HSE06+D3 gives Ag2Ga2Te3S (C2) a calculated smallest direct band-gap energy E_g,dir of 1.55 eV, a calculated E_g^SOC of 1.41 eV, a ρ_calc of 5.95 g/cc and a signed distance to the hull of all other phases (positive above) of 21 meV atom⁻¹.
In experiments on In2Te (phase not stated), the formation enthalpy is -19 kcal/mol (298 K). r2SCAN+rVV10 predicts that In2Te (P-3m1) has a formation enthalpy of -0.15 eV atom⁻¹.
r2SCAN+rVV10 gives ordered Cd0.5Zn0.5Se0.5S0.5 (R3m) a ρ_calc of 5.06 g/cc, a signed distance to the hull of all other phases (positive above) of 38 meV atom⁻¹ and a crystal binding energy relative to isolated atoms of 3.01 eV atom⁻¹.
G0W0 with the Bethe-Salpeter equation (from r2SCAN) predicts that cubic double perovskite Ba2ZnWO6 has a calculated E_g^opt (G0W0+BSE) of 3.91 eV, a lowest direct excitonic transition energy from G₀W₀ and the Bethe–Salpeter equation of 3.97 eV and a calculated E_b of the optical-gap exciton of 0.90 eV.
DFT-r2SCAN gives Ti4AlC3 (P63/mmc) a B_0 of 183 GPa.
r2SCAN+U gives Ba8V7O22 (C2/m) a formation enthalpy of -2.96 eV atom⁻¹.
r2SCAN+rVV10 gives Sc4Bi3Se (Cmmm) a ρ_calc of 7.32 g/cc, a signed distance to the hull of all other phases (positive above) of 43 meV atom⁻¹, a crystal binding energy relative to isolated atoms of 4.47 eV atom⁻¹ and a D(E_F) of 0.33 per eV per atom.
r2SCAN+U predicts that HoAlO3 (Pnma) has a formation enthalpy of -3.77 eV atom⁻¹.
r2SCAN+rVV10 gives NaAgMnTe2 (P3m1) a volume of 26.9 Å3/atom.
DFT-r2SCAN predicts that the (112) face of AgAu7Al2 (I4/mmm) has a work function of 4.88 eV.
r2SCAN+D4 gives NiAs-type ScTe (P63/mmc) a formation enthalpy of -1.36 eV atom⁻¹.
DFT-r2SCAN gives Li2PbF6 (P-31m) a ρ_calc of 5.51 g/cc, a signed distance to the hull of all other phases (positive above) of -69 meV atom⁻¹ and a crystal binding energy relative to isolated atoms of 3.89 eV atom⁻¹.
DFT-r2SCAN gives the (10-14) surface of Ir2Pb3 (R-3c) (remark: perhaps lowered by a distortion) a γ_surf of 0.81 J/m2.
HSE06+D3 predicts that SrZrSe3 (Pnma) has a formation enthalpy of -1.89 eV atom⁻¹.
When YCuO2 (phase not stated) is measured, the optical gap is 3.5 eV. DFT-HSE06 predicts that 2H-YCuO2 has a calculated smallest direct band-gap energy E_g,dir of 4.06 eV and a calculated E_g^SOC of 3.93 eV.
G0W0@r2SCAN predicts that O1-NiO2 has a calculated E_g,dir − E_g (G0W0, no excitonic effects) of 0.23 eV.
DFT-r2SCAN predicts that Mg2CoIr5B2 (P4/mbm) has a magnetic moment per atom of 0.00 μB/atom.
diffusion Monte Carlo on cohesion (with LDA's fixed nodes, against r2SCAN+rVV10) predicts that NaC3H10P2O7N·H2O (P-1) has a diffusion Monte Carlo correction to the cohesive energy of -0.07 eV atom⁻¹.
DFT-r2SCAN gives Hf6ON (R-3) a magnetic moment per atom of 0.00 μB/atom.
PBEsol+DMFT at 600 K, paramagnetic predicts that orthorhombic CaNbO3 has a mass enhancement m*/m from DFT+DMFT of 1.36, a DMFT Sommerfeld coefficient C_el/T per formula unit of 7.5 mJ/(mol K²), a largest equal-time local moment along one axis in DMFT of 1.50 μ_B, a DMFT long-time local moment along one axis in the paramagnetic state, maximum over sites of 0.28 μ_B and a gap in the paramagnetic DMFT spectral function of 0.0 eV.
r2SCAN+rVV10 gives the (101) face of Ag2CdGeTe4 (I-4) a γ_surf of 0.38 J/m2.
DFT-r2SCAN gives Nb4FeP (I422) a volume of 15.8 Å3/atom.
When PbO (P4/nmm) is measured, the smallest direct gap is 2.84 eV (300 K, optical absorption). r2SCAN+rVV10 predicts that orthorhombic PbO has a calculated smallest direct band-gap energy E_g,dir of 2.71 eV.
DFT-r2SCAN predicts that Cu6Ga5 (Cm) has a ρ_calc of 8.11 g/cc, a signed distance to the hull of all other phases (positive above) of 112 meV atom⁻¹, a crystal binding energy relative to isolated atoms of 3.42 eV atom⁻¹ and a D(E_F) of 0.26 per eV per atom.
DFT-r2SCAN gives the (10-1) face of Mn3Ga2Al2 (C2/m) a work function of 4.21 eV.
In the lab, BeSiN2 (Pna21) shows a volume of 8.36 Å³/atom (diffraction). DFT-r2SCAN gives chalcopyrite BeSiN2 a volume of 8.3 Å3/atom.
DFT-r2SCAN predicts that the (001) surface of Al2Ti7O15 (C2/m) has a work function of 3.62 eV.
DFT-r2SCAN predicts that Mn3Sb (P63/mmc) has a volume of 16.5 Å3/atom.
DFT-r2SCAN gives Ir3Si2 (P-6m2) a formation enthalpy of -0.18 eV atom⁻¹.
DFT-r2SCAN predicts that ordered Hf0.5Zr1.5C (P-3m1) has a maximum on-site magnetic moment of 0.06 μ_B, a magnetization of 0.00 T, an absolute spin polarisation at the Fermi level of 0.00 % and a ferromagnetic stabilization energy relative to the lowest competing magnetic order of -5 meV per magnetic atom.
DFT-r2SCAN predicts that MoCrAl2B2 (Amm2) has a ρ_calc of 5.68 g/cc, a signed distance to the hull of all other phases (positive above) of 31 meV atom⁻¹, a crystal binding energy relative to isolated atoms of 5.16 eV atom⁻¹ and a D(E_F) of 0.24 per eV per atom.
r2SCAN+rVV10 predicts that C2H7NS (Cc) has a formation enthalpy of -0.20 eV atom⁻¹.